r2SCAN+rVV10 gives Mn2O3 [C2/m] a maximum local magnetic moment of 3.09 μB, a saturation magnetisation μ_0M_s of 0.00 T and an energy of the lowest non-ferromagnetic order relative to the ferromagnetic state of -19.2 meV per magnetic atom. Measurements on Mn2O3 (Pbca) find an ordered moment of 3.1 μB (for Mn, 2 K, neutron powder diffraction).
an optimally tuned hybrid with spin-orbit coupling gives TiPbBa$_{2}$O$_{6}$ [Fm$\bar{3}$m, No. 225] a calculated bandgap of 3.34 eV.
r2SCAN linear response predicts that TcVPb$_{2}$O$_{6}$ [P4/mbm, No. 127] has a linear-response magnon bandwidth W of 268 meV, a θ$_{CW}$ (linear response) of -878 K, a spin-wave speed c from linear-response exchange parameters of 77.4 km/s and a mean-field T_N from linear-response exchange constants of 1102 K.
r2SCAN gives AgRb$_{2}$BrF$_{8}$ [Immm, No. 71] a net magnetization of 0.00 μB per atom.
r2SCAN predicts that Cu$_{2}$Ag$_{2}$O$_{3}$ [I4$_{1}$/amd, No. 141] has a mass density of 7.03 g cm⁻³, an E$_{hull}$ (compound itself excluded from the hull) of 8 meV atom⁻¹ and a cohesive energy per atom of 3.66 eV per atom.
r2SCAN predicts that LiAlS$_{2}$O$_{8}$ [P$\bar{4}$, No. 81] has an E$_{form}$ of -1.97 eV per atom.
PBE0 predicts that RbIO4 [I41/a] has an E$_{form}$ of -0.62 eV per atom.
r2SCAN gives RuNbAs [F$\bar{4}$3m, No. 216] an E$_{form}$ of -0.60 eV per atom.
a test of r2SCAN's magnetic order (no splitting calculated) predicts that Mn$_{2}$PrNaSe$_{4}$ [Imma, No. 74] has an average altermagnetic splitting ⟨ΔE⟩ from HSE06 of 0.000 eV.
r2SCAN+U gives GaCr(HF2)F5 [Pc] a mass density of 3.67 g cm⁻³ and an E$_{hull}$ (compound itself excluded from the hull) of 21 meV atom⁻¹.
r2SCAN+rVV10 predicts that CaTlBr$_{3}$ [Cmcm, No. 63] has a calculated bandgap of 4.04 eV.
r2SCAN+D4 predicts that (CNCl)3(CO2) [Pmm2] has an average volume per atom of 18.9 Å^3/atom.